DFT results

DFT-PBE gives TlTaO4 (space group Cmc2_1, No. 36) (+1.6% biaxial strain in the (001) plane) an atomic volume of 15 Å³/atom.
DFT-PBE gives CrSi (space group P2_13, No. 198) a magnetization M of 0.2 Bohr magnetons per atom.
WC predicts that Na2HgCl3 (space group P-3m1, No. 164) has a calculated band-gap energy of 0.0 eV.
Experimentally, CdH2O2 (Cm) has a volume of 9.85 Å³/atom (diffraction). DFT (LDA) gives β-CdH2O2 an atomic volume of 9 Å³/atom.
DFT (LDA) predicts that WMo3S3Te5 (space group Cm, No. 8) (+1.2% shear strain between [010] and [001]) has a calculated lowest direct bandgap of 0.772 eV.
DFT-PBEsol gives NiCu2Zn (space group P4/mmm) a mean density of states in a window of roughly ±0.2 eV centred on EF of 0.276 states/eV per atom and an average Fermi velocity of 6.623 10⁵ m/s.
DFT-PBEsol gives Ir2NiRuAl4 (space group Cmmm, No. 65) a mean density of states in a window of roughly ±0.2 eV centred on EF of 0.302 states/eV per atom.
PET-MAD-S 1.6 (machine-learned potential) predicts that TaNbMo2 (space group P2/m) (+2.4% uniaxial strain along [100]) has a strain energy of 3.807 meV atom⁻¹ and a uniaxial stress σ (positive in tension) of 2.903 GPa.
PET-OMat-S (machine-learned potential) predicts that Al4Sb3Bi (space group Cm, No. 8) has a shear modulus (VRH average) of 25.57 GPa, a Young's modulus E in the Hill approximation of 64.46 GPa, a Hill-averaged Poisson ratio of 0.260, a longitudinal acoustic velocity (polycrystalline average) of 4.161 km/s, a transverse elastic wave velocity in the polycrystal of 2.368 km/s and a ΘD (elastic) of 249.3 K.
Experimentally, GaN (P63mc) has a volume of 11.52 Å³/atom (diffraction). DFT-PBE gives wurtzite GaN (space group P6_3mc, No. 186) an atomic volume of 12 Å³/atom.
GW (G0W0@LDA) gives AgScF4 (space group P4/mmm, No. 123) a calculated band-gap energy of 5.2 eV.
Measurements on LiMnO2 (Pmmn) at ambient pressure find a volume of 9.24 Å³/atom (diffraction). CHGNet 0.3.0 (machine-learned potential) predicts that LiMnO2 (space group P2/c, No. 13) (at 6 GPa) has an atomic volume of 9 Å³/atom.